DFT results

At the r²SCAN level, GeSi2 [P3m1, No. 156] shows a formation enthalpy of 0.03 eV atom⁻¹.
According to WC, WTi2VO8 [Cmm2, No. 35] (remark: doubtful: it includes the strain energy of another functional's geometry) has a formation enthalpy of -2.65 eV atom⁻¹.
According to GGA-PBE, SbCoO3 [R3, No. 146] has a formation enthalpy of -0.95 eV atom⁻¹.
At the optB86b-vdW level, HfZrRe2Si2 [P-62m] shows a formation enthalpy of -0.78 eV atom⁻¹.
At the SevenNet-0 (machine-learned potential) level, β-Si3N4 [P63/m, No. 176] shows a formation enthalpy of -1.15 eV atom⁻¹. Experiment gives it a formation enthalpy of -1.226 eV/atom (powder, 298.15 K, fluorine combustion calorimetry).
According to SevenNet-0 (machine-learned potential), Sc2In2Al3N7 [R3m] has a formation enthalpy of -0.90 eV atom⁻¹.
According to GGA-PBE, Sr2HfNbO6 [P4/mmm, No. 123] has a formation enthalpy of -3.04 eV atom⁻¹.
According to SevenNet-l3i5 (machine-learned potential), ReNi2Si [Fm-3m] has a formation enthalpy of 0.13 eV atom⁻¹.